Computed values

Crystal & Space group & Case & Method & Remark & Result & measured \\
\hline
Al$_3$Ag$_2$La & P6/mmm & - & GGA-PBEsol & - & D$_{calc}$ 6.223 g/cm³; mean nearest-neighbour (NN) spacing 2.784 Å; lattice parameter a 5.563 Å; c lattice constant 4.337 Å; average distance from the Ag site to its 6 nearest neighbors 2.698 Å & - \\
TaWS2Se2 & P3m1 & +1.5% biaxial strain in the (0001) plane, other dimensions held & GGA-PBEsol & - & mean density of states in a window of roughly ±0.4 eV centred on E$_F$ 0.340 states/eV per atom & - \\
Cd$_2$CaPbO$_4$ & P4/mmm & - & MACE-MPA-0 (machine-learned potential) & - & elastic stiffness constant C$_{11}$ 204.9 GPa; elastic stiffness constant C$_{12}$ 128.2 GPa; elastic stiffness constant C$_{13}$ 12.22 GPa; elastic stiffness constant C$_{33}$ 114.8 GPa; elastic stiffness constant C$_{44}$ -11.33 GPa & - \\
ordered MgHf$_{0.5}$Zr$_{0.5}$O$_3$ & I4/m & - & GGA-PBEsol & - & D$_{calc}$ 5.638 g/cm³; mean nearest-neighbour (NN) spacing 2.093 Å; lattice parameter a 5.538 Å; c lattice constant 7.959 Å; average distance from the Mg site to its 8 nearest neighbors 2.560 Å & - \\
PdPtGeSi & Pmn2$_1$ & [001] axis strained uniaxially by -1% & SevenNet-0 (machine-learned potential) & - & strain energy 0.284 meV/atom; axial stress under uniaxial loading (tensile positive) -0.542 GPa & - \\
NbTaMgO$_6$ & P-42$_1$m & [001] axis strained uniaxially by -1.6% & GGA-PBEsol & without LO-TO splitting & top zone-centre optical mode 869 cm-1 & - \\
SrSc2TiO6 & R3 & - & MACE-MPA-0 (machine-learned potential) & - & incompressibility 137 GPa & - \\
NaCl-type CsF & - & (001) in-plane biaxial strain of +3% & PET-MAD-S 1.6 (machine-learned potential) & - & atomic volume 28.5 Å^3/atom & unstrained CsF (Fm-3m): volume 27.11 Å³/atom (diffraction) \\
ordered Cd$_{0.5}$Zn$_{0.5}$S & P3m1 & [1-100] axis strained uniaxially by +1.5% & Stillinger-Weber (force field) & - & strain energy 1.711 meV/atom; axial stress under uniaxial loading (tensile positive) 1.659 GPa & - \\
Zr$_4$CN$_3$ & Pm-3m & ε$_{biax}$ = -4.5% in the (001) plane, all other strains zero & GGA-PBEsol & - & theoretical E$_g$ 0.00 eV & - \\
GaAsP$_2$Se$_6$ & P2$_1$ & (100) in-plane biaxial strain of -1% & r²SCAN & - & theoretical E$_g$ 0.51 eV & - \\
Ta$_3$SiC$_4$ & P-43m & +1.5% shear deformation between [001] and [110] & GGA-PBE & - & mean density of states in a window of roughly ±0.2 eV centred on E$_F$ 0.540 states/eV per atom; strain energy 0.822 meV/atom; shear stress 1.329 GPa & - \\
TiSi$_3$C$_4$ & P3m1 & [11-20] axis strained uniaxially by -3% & PET-OMAD-S (machine-learned potential) & - & atomic volume 10.8 Å^3/atom & - \\
ScGe$_2$SbS$_5$ & P3m1 & - & rev-vdW-DF2 & - & theoretical E$_g$ 0.77 eV & - \\
AgTmGe & P-62m & ε$_{biax}$ = -4.5% in the (0001) plane, all other strains zero & LDA & - & total magnetic moment per atom 0.49 μB per atom & - \\
fcc Ru & - & - & r²SCAN & - & mean density of states in a window of roughly ±0.2 eV centred on E$_F$ 1.050 states/eV per atom; average band velocity magnitude at E$_F$ 7.052 10⁵ m/s & - \\
GaB$_2$N$_2$P & Cm & under an applied pressure of 5 GPa & rev-vdW-DF2 & - & maximum distance from Ga to its first-shell neighbors 1.835 Å; relative volume variation -9.257 % & - \\
WIrO6 & P4/mmm & +2.4% uniaxial strain along [001] & SCAN & - & mean density of states in a window of roughly ±0.2 eV centred on E$_F$ 0.402 states/eV per atom & - \\
Zr2VN & P63/mmc & - & RPBE & - & mean density of states in a window of roughly ±0.2 eV centred on E$_F$ 0.898 states/eV per atom; spin polarization ratio near the Fermi energy 29.10 %; highest spin moment of any atom 1.501 μ_B & - \\
ordered Si$_{0.5}$Ge$_{0.5}$ & Pmma & - & r²SCAN & - & lowest zone-center optical phonon frequency (negative if imaginary) 107.8 cm-1 & - \\
CsCu2Cl3 & Cmcm & +4.5% biaxial strain in the (001) plane, other dimensions held & r²SCAN & - & conduction-band effective mass 0.44 m_e & - \\
PbZrO3 & P4mm & - & MACE-MPA-0 (machine-learned potential) & - & energy relative to the I4/m phase -15.12 meV/atom & - \\
ordered Si$_{0.5}$Sn$_{0.5}$ & P-6m2 & - & GFN1-xTB (tight binding) & - & incompressibility 69 GPa & - \\
SnHfSr$_2$O$_6$ & C2/m & under an applied pressure of 1.5 GPa & GGA-PBEsol & - & theoretical E$_g$ 3.92 eV & - \\
β-AlNi & - & (001) in-plane biaxial strain of -1.5% & GGA-PBEsol & - & lowest zone-center optical phonon frequency (negative if imaginary) 305.6 cm-1 & - \\
Mo$_3$TaSe$_8$ & P-6m2 & (0001) in-plane biaxial strain of +1.6% & PBE+D3(BJ) & - & out-of-plane strain normal to (0001) -0.570 % & - \\
CuCdC2O6 & R-3 & - & GGA-PBE & - & E$_f$ -1.18 eV atom⁻¹ & - \\
IrCoSi2 & P21 & - & GGA-PBE & - & incompressibility 236 GPa & - \\
RbH$_8$InN$_4$ & P4/n & (001) in-plane biaxial strain of +0.75% & GGA-PBEsol & - & lattice parameter a 7.648 Å; c lattice constant 5.391 Å; D$_{calc}$ 2.785 g/cm³; mean nearest-neighbour (NN) spacing 1.245 Å; min. H–1NN distance 1.028 Å; maximum distance from H to its first-shell neighbors 1.031 Å & - \\
BiSbSe$_3$ & - & freestanding sheet & GGA-PBEsol & - & lattice parameter a 4.053 Å; mean nearest-neighbour (NN) spacing 2.846 Å; height difference Δz between the highest and lowest atoms 6.918 Å; min. Bi–1NN distance 2.836 Å; maximum distance from Bi to its first-shell neighbors 3.049 Å & - \\
Al$_4$Pt$_3$ & C2/m & - & r²SCAN & doubtful: it includes the strain energy of another functional's geometry & E$_f$ -0.91 eV atom⁻¹ & - \\
Pb4SSe2Te & Pm & - & optB88-vdW & - & theoretical E$_g$ 0.57 eV & - \\